Simulation summary

Crystal & Space group & System & Functional & Result & expt. \\
\hline
rock-salt CsBr & Fm-3m & 1 GPa & PBE0 & theoretical smallest direct gap 6.519 eV & CsBr (Pm-3m) at ambient pressure: band gap = 7.3 eV \\
LiTa3O8 & Pmmn & - & SevenNet-l3i5 (machine-learned potential) & volume 13.8 Å³/atom & LiTa3O8 (C2/c): volume = 11.41 Å³/atom (diffraction) \\
SnZrSi2O8 & Immm & ε_biax = -4.5% in the (001) plane, all other strains zero & HSE06@PBE & theoretical band gap 5.55 eV & - \\
4H-SiC & P63mc & 4 GPa & PET-MAD-S 1.6+D3(BJ) (machine-learned potential) & volume 10.1 Å³/atom & SiC (R3m) at ambient pressure: volume = 10.33 Å³/atom (diffraction) \\